| formula | symmetry | system | functional | remark | result | measured |
|---|---|---|---|---|---|---|
| Y₂IrNi₃ | R-3m | - | r2SCAN | - | density of states within about 0.2 eV of the Fermi energy 0.892 states/eV per atom; ρ × λ (directional average) 10.90 10⁻¹⁶ Ω m²; ρ0λ within the basal plane 10.94 10⁻¹⁶ Ω m²; bulk resistivity × MFP, c direction 10.81 10⁻¹⁶ Ω m² | - |
| Sc2CuAl3 | P-6m2 | - | PBEsol+SOC | - | density of states within about 0.2 eV of the Fermi energy 0.587 states/eV per atom | - |
| SrScIr4 | F-43m | on the lattice of SrYIr4 | r2SCAN | - | density of states within about 0.2 eV of the Fermi energy 0.895 states/eV per atom | - |
| CuGeAsTe | R3m | - | HSE06 | - | density of states within about 0.2 eV of the Fermi energy 0.175 states/eV per atom; average Fermi velocity 4.593 10⁵ m/s | - |
| CrRh₃ | Pm-3m | - | rSCAN | - | density of states within about 0.2 eV of the Fermi energy 0.992 states/eV per atom; average Fermi velocity 4.994 10⁵ m/s; electron spin polarization in an energy window around EF 22.53 %; largest atomic spin magnetic moment 2.862 μ_B | - |
| ScAu₂Si₂ | I4/mmm | - | WC | - | density of states within about 0.2 eV of the Fermi energy 0.276 states/eV per atom | - |
| Zn₂ScSn | P4/mmm | - | rSCAN | - | density of states within about 0.2 eV of the Fermi energy 0.276 states/eV per atom; average Fermi velocity 8.696 10⁵ m/s | - |
| In2Te | C2/m | - | HLE17 | - | density of states within about 0.2 eV of the Fermi energy 0.344 states/eV per atom | - |
| Sr3AlO | Pm-3m | - | LDA | - | density of states within about 0.2 eV of the Fermi energy 1.032 states/eV per atom; polycrystalline shear modulus in the Voigt-Reuss-Hill approximation 22.41 GPa; VRH Young's modulus 58.12 GPa; elastic modulus C11 64.06 GPa; elastic modulus C12 39.45 GPa; elastic modulus C44 33.45 GPa | - |
| Nb₂CSb | P6₃/mmc | constrained to the Hf₂CSb lattice | r2SCAN | - | density of states within about 0.2 eV of the Fermi energy 0.701 states/eV per atom | - |
| TiCrNiAl | F-43m | - | AM05+SOC | - | density of states within about 0.2 eV of the Fermi energy 1.823 states/eV per atom; largest atomic spin magnetic moment 1.566 μ_B; magnitude of the largest atomic orbital magnetic moment 0.021 μ_B | - |
| ScZrW₄ | F-43m | -1.5% (111) biaxial strain | HSE06 | - | density of states within about 0.2 eV of the Fermi energy 0.556 states/eV per atom; E_strain 9.704 meV/atom; direction-averaged in-plane stress σip (positive for tension) -5.862 GPa | - |
| La₂Ge₂Se | R-3m | +0.75% [0001]/[11-20] shear strain | PBEsol | - | density of states within about 0.2 eV of the Fermi energy 0.365 states/eV per atom; E_strain 0.224 meV/atom; shear stress 0.382 GPa | - |
| TaW₂Si₆ | C222 | - | HSE06 | - | density of states within about 0.2 eV of the Fermi energy 0.197 states/eV per atom | - |
| SrMgAl₄ | P6/mmm | -2% [11-20] uniaxial strain | rVV10 | - | density of states within about 0.2 eV of the Fermi energy 0.494 states/eV per atom | - |
| NaNiTiS4 | Cm | at 2.5 GPa | optB86b-vdW | - | density of states within about 0.2 eV of the Fermi energy 0.492 states/eV per atom | - |
| HfSnSe₂Te₂ | P-3m1 | - | HSE06 | - | density of states within about 0.2 eV of the Fermi energy 0.170 states/eV per atom | - |
| InAl | Pmmn | - | SG4 | doubtful | density of states within about 0.2 eV of the Fermi energy 0.434 states/eV per atom; average Fermi velocity 9.592 10⁵ m/s | - |
| HfZrNi₄B₄ | Cmmm | - | LDA (VWN) | - | density of states within about 0.2 eV of the Fermi energy 0.548 states/eV per atom | - |
| Ru₂Pt | P-6m2 | - | PBEsol+SOC | - | density of states within about 0.2 eV of the Fermi energy 1.035 states/eV per atom | - |
| CuSbS | C2/m | P = 3 GPa | vdW-DF2 | - | density of states within about 0.2 eV of the Fermi energy 0.784 states/eV per atom | - |
| LuY₃Ag₂ | P4/mmm | - | WC | - | density of states within about 0.2 eV of the Fermi energy 0.991 states/eV per atom | - |
| TaTiN₂ | Pmn2₁ | - | LAK | - | density of states within about 0.2 eV of the Fermi energy 0.430 states/eV per atom | - |
| ReMoS3Te | P3m1 | - | r²SCAN+rVV10 | - | density of states within about 0.2 eV of the Fermi energy 0.391 states/eV per atom | - |
| Ti₂WRu | Fm-3m | - | HSE06 | - | density of states within about 0.2 eV of the Fermi energy 0.776 states/eV per atom; average Fermi velocity 5.507 10⁵ m/s; polycrystalline shear modulus in the Voigt-Reuss-Hill approximation 43.82 GPa; VRH Young's modulus 123.4 GPa; elastic modulus C11 336.4 GPa; elastic modulus C12 166.2 GPa | - |
| Co₂FeSi | Fm-3m | +0.75% (001) biaxial strain | rSCAN | - | density of states within about 0.2 eV of the Fermi energy 0.202 states/eV per atom; average Fermi velocity 8.051 10⁵ m/s; electron spin polarization in an energy window around EF 43.03 %; largest atomic spin magnetic moment 3.100 μ_B | unstrained Co2FeSi (L2_1 full Heusler, Fm-3m): ordered moment = 2.6 μB (for Fe, 300 K, XMCD at L2) |
| RhPt3 | Pmmm | - | LDA | - | density of states within about 0.2 eV of the Fermi energy 1.762 states/eV per atom | - |
| α-tantalum hemicarbide | - | +1.2% [11-20]/[1-100] shear strain | HSE06 | - | density of states within about 0.2 eV of the Fermi energy 0.207 states/eV per atom; E_strain 0.797 meV/atom; shear stress 1.741 GPa | - |
| CrB-type calcium monosilicide | - | -3% [100] uniaxial strain | TPSS | - | density of states within about 0.2 eV of the Fermi energy 0.468 states/eV per atom; average Fermi velocity 4.041 10⁵ m/s; E_strain 5.927 meV/atom; axial stress under uniaxial loading (tensile positive) -2.551 GPa | - |
| AuAgIn₄ | P2/m | constrained to the AuAgSn₄ lattice | PBEsol | - | density of states within about 0.2 eV of the Fermi energy 0.380 states/eV per atom | - |
| HfZr₂TaN₄ | P2/m | - | r2SCAN | - | density of states within about 0.2 eV of the Fermi energy 0.345 states/eV per atom | - |
| Mg₃SnS₄ | P4/mmm | +3.6% [100]/[001] shear strain | r²SCAN+SOC | - | density of states within about 0.2 eV of the Fermi energy 0.018 states/eV per atom; E_strain 3.034 meV/atom; shear stress 1.374 GPa | - |